DFT results

Compound  Symmetry  Functional  Volume [Å³/atom]  measured
HfSSe  P2/m  r²SCAN+D3(BJ)  23.7  -
NiHgAl4  R-3m, rhombohedral  MACE-MPA-0 (machine-learned potential)  17.7  -
TiNbInC  P-6m2, hexagonal  DFT-PBE  15.5  -
LiMg7  P-6m2, hexagonal  DFT-PBEsol  22.1  -
In2Ga2PAs2Sb  Pm  LAK  27.8  -
α-SnSe  Pnma  rev-vdW-DF2  27.4  SnSe (Fm-3m): volume = 27.27 Å³/atom (diffraction)
PbSi2Ge3  P1, triclinic  PET-OMat-S (machine-learned potential)  25.2  -
ZrGeO4  I41/a  DFT-PBE  10.8  volume = 10.41 Å³/atom (diffraction)